Computed values

PBEsol0 gives InSc4N5 (R-3m) a calculated E_g of 2.11 eV.
HSE06 gives cubic SrTiO3 (Pm-3m) (+1.6% biaxial strain in the (001) plane) a calculated E_g of 3.15 eV. Experiment gives unstrained SrTiO3 (perovskite, Pm-3m) a band gap of 3.25 eV (indirect).
PBEsol gives ZnCdSSe (P3m1) (-1.5% biaxial strain parallel to (0001)) a calculated E_g of 0.65 eV. In the lab, Cd0.5Zn0.5S0.5Se0.5 (wurtzite, P63mc) shows a band gap of 2.43 eV (film, 300 K, optical transmission).
PBE+D3(BJ) predicts that Sb4S4BrI3 (Pm) (+0.5% uniaxial strain along [001]) has a calculated E_g of 1.47 eV.
PBE predicts that HfRbCsF6 (P3m1) ([11-20] axis strained by +3%, remaining dimensions unchanged) has a calculated E_g of 6.93 eV.
HSEsol predicts that a two-dimensional (2D) nanosheet of Ge2SSe (+4% equibiaxial in-plane strain) has a calculated E_g of 1.83 eV.
TPSS gives GaInPAs (Pmm2) a calculated E_g of 0.46 eV.
PBE predicts that Nb3Hf2C2N3 (C2/m) has a calculated E_g of 0.00 eV.
optB88-vdW predicts that ReWS4 (P-6m2) (external pressure of 3 GPa) has a calculated E_g of 0.00 eV.
GW (G0W0 from PBE) predicts that ScInN2 (P3m1) has a calculated E_g of 1.95 eV.
PBEsol gives Sn2PbBaS4 (C2/m) (+1.5% (010) biaxial strain, out-of-plane dimension fixed) a calculated E_g of 0.85 eV.
LDA gives NiCoB2 (P21/m) a calculated E_g of 0.00 eV.